DFT results

We ran r²SCAN on Nb6CN2 in P312 and found that its calculated band-gap energy is 0.00 eV.

When hexagonal Ag1 As2 Ba2 Li1 in P$\bar{6}$m2 is calculated with HSE06, the calculated band-gap energy is 1.10 eV.

We ran PBEsol on tetragonal Mg1 Se4 Si1 Tl2 in I$\bar{4}$2m ((001) biaxial strain, ε$_{∥}$ = +2%, ε$_{⊥}$ = 0) and found that its calculated band-gap energy is 0.54 eV.

We ran M06-2X on tetragonal Ba3 Se5 Ti1 in I4/mcm (with the lattice vectors of Ba$_{3}$SiSe$_{5}$) and found that its calculated band-gap energy is 3.86 eV.

When tetragonal In3 Ru1 in P4$_{2}$/mnm (ε_[110] = +0.8%, uniaxial) is calculated with r²SCAN, the calculated band-gap energy is 0.37 eV.

When hexagonal Au3 Mo1 in P6$_{3}$/mmc (with the lattice vectors of MoIr$_{3}$) is calculated with HSEsol+SOC, the calculated band-gap energy is 0.00 eV.

When tellurobismuthite (Bi$_{2}$Te$_{3}$) (-3.6% strain along the [1$\bar{1}$00] axis, no transverse cell relaxation) is calculated with HSE06+D3, the calculated band-gap energy is 0.75 eV. Experimentally, unstrained Bi2Te3 (tetradymite-type, R-3m) has a band gap of 0.13 eV (300 K).

We ran PBEsol on orthorhombic Ag1 La1 Te2 in P2$_{1}$2$_{1}$2$_{1}$ and found that its calculated band-gap energy is 0.97 eV.

We ran PBEsol on rhombohedral Ag3 K3 P2 in R$\bar{3}$m (with the lattice vectors of K$_{3}$Ag$_{3}$As$_{2}$) and found that its calculated band-gap energy is 1.16 eV.

When trigonal Au1 La1 Sb2 Zn1 in P3m1 is calculated with HSE06, the calculated band-gap energy is 0.20 eV.

When trigonal As1 Se1 Zn1 in P$\bar{3}$m1 is calculated with HSE06, the calculated band-gap energy is 0.00 eV.

When B4PAsSb2 in Pmm2 (at 12 GPa) is calculated with PBEsol+D3(BJ) (remark: doubtful: the gap is so narrow that the bands may be crossed or inverted), the calculated band-gap energy is 0.13 eV.

We ran HSE12s on trigonal B1 C2 Zr6 in P$\bar{3}$1m (with the lattice vectors of Zr$_{6}$C$_{2}$N) and found that its calculated band-gap energy is 0.00 eV.

We ran CAM-B3LYP on lonsdaleite Si (biaxially strained by -0.75% in the (0001) plane) and found that its calculated band-gap energy is 3.77 eV. In the lab, unstrained Si (4-layer polytype, P63/mmc) shows a band gap of 1.2 eV (optical transmission).

When trigonal Au1 Sb1 Sn1 in P3m1 (at 3 gigapascals) is calculated with vdW-DF-cx, the calculated band-gap energy is 0.00 eV.

We ran HSEsol+SOC on tetragonal Al1 Au1 Se2 in P$\bar{4}$m2 and found that its calculated band-gap energy is 0.57 eV.

We ran HSE06 on rhombohedral As1 Cd1 Ga1 Se1 in R3m and found that its calculated band-gap energy is 1.03 eV.

We ran HSE06 on orthorhombic Mg1 S1 Se3 Zn3 in Pmm2 and found that its calculated band-gap energy is 2.80 eV.

We ran mBJ on tetragonal ordered MgS$_{0.2}$Se$_{0.8}$ in I4/mmm (biaxially strained by +0.75% in the (001) plane) and found that its calculated band-gap energy is 2.89 eV.

We ran r2SCAN+rVV10+SOC on RbLaIn2Cl6 in R3 (+0.8% biaxial strain in the (10-10) plane) and found that its calculated band-gap energy is 3.48 eV.

When wurtzite GaN in P6$_{3}$mc (ε_[1$\bar{1}$00] = -1.2%, uniaxial) is calculated with HSE06, the calculated band-gap energy is 3.17 eV. Measurements on unstrained GaN (P63mc) find a band gap of 3.39 eV (bulk).

We ran HSE06 on Pd2InF8 in C2/m (+1% uniaxial strain along [010], other dimensions held) and found that its calculated band-gap energy is 0.00 eV.

When tetragonal Au1 Zn2 Zr3 in P4mm is calculated with HSE06, the calculated band-gap energy is 0.00 eV.

We ran HSE06 on orthorhombic ordered Sc$_{0.75}$Al$_{0.25}$N in Cmmm and found that its calculated band-gap energy is 1.32 eV.

When orthorhombic In1 Mg1 Sc1 Zn1 in Pmmm is calculated with OFR2, the calculated band-gap energy is 0.00 eV.

We ran HSE06 on rhombohedral Mg3 O8 Si2 Zn1 in R$\bar{3}$m (with the lattice vectors of Mg$_{3}$ZnGe$_{2}$O$_{8}$) and found that its calculated band-gap energy is 5.14 eV.

We ran M06-HF on tetragonal Ag1 B1 S2 in I$\bar{4}$2d and found that its calculated band-gap energy is 7.86 eV.

We ran PBEsol on rhombohedral As1 B5 P3 Sb1 in R3m (shear strain of +1.8% between the [1$\bar{1}$00] and [0001] directions) and found that its calculated band-gap energy is 0.00 eV.

When tetragonal Ga2 Se2 Te1 in I4$_{1}$md (biaxially strained by +4.5% in the (100) plane) is calculated with PBEsol, the calculated band-gap energy is 1.26 eV.

We ran HSE06 on tetragonal Co1 Mn1 Ni5 Pt1 in P4/mmm and found that its calculated band-gap energy is 0.00 eV.

We ran HSE06 on Li2AcBSe2S2 in Fmm2 and found that its calculated band-gap energy is 2.54 eV.

We ran r²SCAN on trigonal Ge1 Mg4 O8 Sn1 in P3m1 and found that its calculated band-gap energy is 3.40 eV.